Calculated properties

## Ba₃Lu₄O₉ [No. 155]
DFT (LDA) results
calculated Eg^dir: 3.083 eV
observed: Ba3Lu4O9 (R3): band gap = 5.64 eV (powder, diffuse reflectance)

## CsKIn₂O₂ [No. 8], +1.2% shear strain between [001] and [010]
HISS results
calculated Eg^dir: 2.091 eV
total energy per atom referenced to zero strain: 0.207 meV/atom
shear stress: 0.203 GPa